Simulation summary

DFT (r2SCAN) gives HfSnTi2O8 in P2 a V/N of 12.6 A^3/atom. DFT (PBEsol) gives HfMoP2 in Imm2 (-2.4% [001] uniaxial strain) a V/N of 15.6 A^3/atom. DFT (PBEsol) gives ScPb2NbO6 in Pmm2 (+1.5% [010] uniaxial strain) an E_strain of 1.594 meV per atom and a uniaxial tensile stress (negative in compression) of 2.567 GPa. DFT (PBE) gives TiTaNi3Al3 in R3m an electronic DOS in a window of about ±0.2 eV centered on the Fermi energy of 0.320 states/eV per atom. DFT (PBE) gives SnGeO4 in P21/c ((001) biaxial strain, ε = +0.5%) a me* of 0.17 m_0. DFT (PBE) predicts that MgCdZn2Se4 in Pm ((001) biaxial strain, ε = +0.8%) has a computed bandgap energy of 1.08 eV. r2SCAN+D3(BJ) predicts that ScYN2 in C2 has a harmonic average of the effective mass of holes over crystal directions of 0.376 m_0. GFN1-xTB (tight binding) predicts that W2Nb2SSe7 in P3m1 has a computed bandgap energy of 0.00 eV. PET-OMat-S (machine-learned potential) gives Pb2SSe in R-3m a Hill shear modulus of 24.33 GPa, an aggregate Young's modulus Y (VRH) of 62.44 GPa, a ΔE relative to C2/m of -2.01 meV per atom, a polycrystalline Poisson's ratio ν (Hill average) of 0.283, a speed of sound (longitudinal, polycrystalline) of 3.243 km s⁻¹ and a transverse acoustic velocity vT in polycrystalline form of 1.784 km s⁻¹. Stillinger-Weber (force field) gives CdHgSe2 in P3m1 (-2.4% uniaxial strain along [1-100]) a lowest zone-centre optic mode frequency (negative when imaginary) of 58.28 cm^-1. PBEsol+D3 gives In2GaP3 in Imm2 a harmonic average of the effective mass of holes over crystal directions of 0.156 m_0. In the lab, unstrained HgS (cinnabar (alpha), P3121) shows a band gap of 2.1 eV (direct). HSE06@PBE gives cinnabar (mercury sulfide) in P3221 ((10-10) biaxial strain, ε = -1.5%) a computed smallest valence-to-conduction band gap at the same k-point of 1.921 eV. GFN1-xTB (tight binding) predicts that WMo3Se8 in P-6m2 (-1% [1-100] uniaxial strain) has an E_strain of 0.845 meV per atom and a uniaxial tensile stress (negative in compression) of -1.386 GPa. DFT-LDA gives LaYSc2O6 in Cm (+2% biaxial strain in the (001) plane, other dimensions held) (remark: doubtful) a harmonic average of the effective mass of holes over crystal directions of 2.946 m_0. PBE+U gives CsInVO4 in Imm2 a largest local magnetic moment (spin contribution) of 0.940 μB. DFT (PBE) predicts that Zr3NbTi4Si8 in Pmm2 has an a-axis length of 3.739 Å, a cell length b of 7.641 Å, a unit-cell edge length c of 9.013 Å, a ρ of 5.047 g/cm3 and an average distance from each atom to its closest neighbor of 2.645 Å. DFT (PBE) gives BiInGa2O6 in R-3 (R-3 site ordering, fraction of unlike pairs = 100%) a formation energy from the elements of -1.53 eV/atom. MS2 predicts that a sheet of Ga2Se2Te has an electronic density of states at the Fermi level N(EF) of 0.261 states/eV per atom. MACE-MPA-0 (machine-learned potential) gives InGaAsSb in R3m a V/N of 29.7 A^3/atom. Experiment gives CuAl (η, C2/m) a density of 5.31 g/cm³. DFT (PBE) gives CuAl in Pm-3m a ρ of 5.606 g/cm3, an average distance from each atom to its closest neighbor of 2.592 Å, an a-axis length of 2.993 Å and an average distance from the Cu site to its 8 nearest neighbors of 2.592 Å. Measurements on unstrained LiNbO3 (R-3) find a = 5.212, c = 14.356 Å (diffraction). Measurements on unstrained LiNbO3 (R3c) find a density of 4.647 g/cm³ (single crystal, congruent composition, Li/Nb = 0.944). DFT (PBEsol) gives ilmenite-type LiNbO3 in R-3 (-0.75% biaxial strain in the (0001) plane) an a-axis length of 5.154 Å, a unit-cell edge length c of 14.19 Å, a ρ of 4.511 g/cm3, an average distance from each atom to its closest neighbor of 1.929 Å, a shortest Li–neighbor distance in the first coordination shell of 2.116 Å and a d_max from Li to its first coordination shell of 2.225 Å. DFT (PBEsol) predicts that ScInAlN3 in P3m1 (+1.5% [11-20] uniaxial strain) has a harmonic average of the effective mass of holes over crystal directions of 0.755 m_0, an E_strain of 2.383 meV per atom and a uniaxial tensile stress (negative in compression) of 4.686 GPa. Measurements on KMnAs (P4/nmm) find an ordered moment of 4.03 μB (powder, for Mn, 14 K, neutron diffraction). DFT-LDA gives KMnAs in P4/nmm a largest local magnetic moment (spin contribution) of 3.925 μB. DFT-LDA gives Mg2ZnHgSTe3 in Pmm2 a harmonic average of the effective mass of holes over crystal directions of 0.529 m_0. DFT (PBEsol) predicts that Ti4PdPt3Ge4 in P-43m (remark: without LO-TO splitting) has a maximum zone-center phonon frequency (no LO-TO splitting) of 290 cm^-1. DFT (r2SCAN) gives an isolated sheet of BeSiCTe a formation energy from the elements of 0.59 eV/atom. PET-OMat-S (machine-learned potential) gives TiCrAlC in P63mc a bulk modulus of 141 GPa. Experiment gives NiCu2Zn (P4/mmm) a = 3.635, c = 3.635 Å. DFT (PBE) gives NiCu2Zn in P4/mmm an a-axis length of 3.605 Å, a unit-cell edge length c of 3.710 Å, a ρ of 8.650 g/cm3 and an average distance from each atom to its closest neighbor of 2.549 Å. Experimentally, CO2 (Pa-3) at ambient pressure has a static permittivity of 2.12 (polycrystal, 96% dense, time-domain reflectometry). DFT (PBEsol) predicts that carbon dioxide in P3221 (7.5 GPa) has a static relative permittivity of 7.8. PW91+SOC predicts that WN in P-6m2 (on the lattice of NbN) has an electronic DOS in a window of about ±0.2 eV centered on the Fermi energy of 0.569 states/eV per atom and an average electron speed at the Fermi level of 6.078 10⁵ m/s. DFT (PBE) gives Mg3HgSTe3 in Pmm2 a harmonic average of the effective mass of holes over crystal directions of 0.329 m_0. DFT (PBEsol) predicts that Rb2NiF6 in Fm-3m has a computed bandgap energy of 1.61 eV.